DFT results

wurtzite aluminum nitride (+2.4% biaxial strain in the (11-20) plane) was studied in PBE+D3, where its calculated band gap Eg equals 3.93 eV. Measurements on unstrained AlN (P63mc) find a band gap of 6.19 eV (7 K).

Within PET-OMat-S (machine-learned potential), y-yttrium disilicate (-2% uniaxial strain along [100]) is found to have a strain energy of 1.801 meV/atom and a σ_uniaxial (tensile > 0) of -2.161 GPa.

Within rev-vdW-DF2, AlB2N3 (No. 8) (-1.2% biaxial strain in the (001) plane) is found to have a conduction-band effective mass of 1.02 m0.

Within DFT (PBE), InBP2 (No. 160) is found to have a unit-cell edge length a of 3.681 Å, a c-axis length of 18.91 Å, a theoretical density of 4.210 g cm⁻³, a mean nearest-neighbor separation of 2.136 Å, a minimum distance from In to its nearest neighbors of 2.449 Å and a maximum first-shell bond length around indium of 2.541 Å.

Within PET-MAD-S 1.6 (machine-learned potential), Ni2GaSb (No. 31) (+3.6% biaxial strain in the (001) plane) is found to have a mean atomic volume of 14.9 A^3/atom.

Within DFT (PBE), YScN2 (C2/m) is found to have a mean atomic volume of 13.2 A^3/atom.

Within PET-OMAD-S (machine-learned potential), indium suboxide (No. 224) is found to have a mean atomic volume of 21.4 A^3/atom.

BaMoP2O8 (No. 12) (+1.6% biaxial strain in the (001) plane) was studied in r2SCAN+rVV10, where its net magnetization equals 0.17 μB/atom.

HfTiS4 (P-4m2) was studied in r2SCAN+SOC, where its conduction-band effective mass equals 0.21 m0.

TiNbCu4 (No. 216) (+2% biaxial strain in the (001) plane) was studied in PW91, where its near-Fermi-level density of states (DOS, window half-width ≈ 0.2 eV) equals 1.597 states/eV per atom.

Within MACE-MPA-0 (machine-learned potential), Ga2Al3Sb4As (No. 44) (remark: without LO-TO splitting) is found to have an ω_max(Γ) of 302 cm^-1.

Within GW (G0W0 from PBE), MgZn3O4 (No. 156) (+1% biaxial strain in the (11-20) plane) is found to have a calculated minimum vertical band gap of 2.450 eV. In the lab, MgZn3O4 (alloy, P63mc) shows a band gap of 3.83 eV (film, optical absorption).

Ru4GeSi3 (No. 146) was studied in DFT (r2SCAN), where its mean atomic volume equals 13.4 A^3/atom.

Cd2Zn2S3Se (No. 160) was studied in SevenNet-0+D3(BJ) (machine-learned potential), where its lowest optical phonon frequency at Γ (imaginary shown as negative) equals 18.92 cm^-1.

wurtzite cadmium telluride (No. 186) was studied in DFT (PBEsol), where its mean atomic volume equals 33.9 A^3/atom. As measured, CdTe (F-43m) has a volume of 34.01 Å³/atom (diffraction).

Within DFT (PBEsol), Li2CdPb (No. 225) is found to have a bulk modulus B0 of 37 GPa.

Li2TaNbO6 (Fm-3m) was studied in DFT (PBEsol), where its theoretical density equals 5.257 g cm⁻³, its mean nearest-neighbor separation equals 2.125 Å, its unit-cell edge length a equals 7.856 Å and its average distance from the Li site to its 12 nearest neighbors equals 2.777 Å.

Within DFT (LDA), InHgS (P4/mmm) (remark: doubtful) is found to have a near-Fermi-level density of states (DOS, window half-width ≈ 0.4 eV) of 0.440 states/eV per atom.

An isolated sheet of ReSeTe was studied in DFT (PBEsol) (remark: doubtful), where its workfunction equals 3.53 eV.

copper(II) fluoride (No. 136) was studied in MACE-MPA-0 (machine-learned potential), where its mean atomic volume equals 11.7 A^3/atom. Measurements on CuF2 (P21/c) find a volume of 11.45 Å³/atom (diffraction).

AuAgO8Cl2 (No. 160) was studied in MACE-MPA-0+D3(BJ) (machine-learned potential), where its mean atomic volume equals 18.9 A^3/atom.

Within MACE-MPA-0 (machine-learned potential), Ga7AlSb3As5 (No. 8) is found to have an enthalpy of formation of -0.27 eV/atom.

SrPt2As2 (No. 129) was studied in DFT (PBEsol) (remark: doubtful: it includes the strain energy of another functional's geometry), where its enthalpy of formation equals -0.76 eV/atom.

CdGeCS (No. 25) (on the lattice of ZnGeCS) was studied in DFT (PBEsol), where its lowest optical phonon frequency at Γ (imaginary shown as negative) equals 77.63 cm^-1.